## AgZr2 (Cmmm)
EAM (force field) results
volume per atom: 21.4 Å³ per atom
expt.: AgZr2 (I4/mmm): volume 21.08 Å³/atom (diffraction)

## CdCoTe2 (Cm, #8)
GGA-PBEsol results
volume per atom: 27.8 Å³ per atom

## HoNi3Ga2 (P-62m)
GGA-PBE results
volume per atom: 15.0 Å³ per atom

## CaCoO2 (P4/mmm), +0.8% uniaxial strain along [100]
rigid-ion Morse (force field) results
volume per atom: 12.2 Å³ per atom

## GaAlP2 (P3m1, #156)
GGA-PBE results
volume per atom: 20.9 Å³ per atom

## Pb2HfZrO6 (P4/mmm)
GGA-PBEsol results
volume per atom: 14.1 Å³ per atom

## Ge2SnSe2Te (I4/mmm, #139)
LDA results
volume per atom: 24.5 Å³ per atom

## Rb2CaH4 (I4/mmm, #139), -3% biaxial strain in the (110) plane
PET-MAD-S 1.6 (machine-learned potential) results
volume per atom: 20.2 Å³ per atom
expt.: unstrained Rb2CaH4 (I4/mmm): volume 21.43 Å³/atom (diffraction)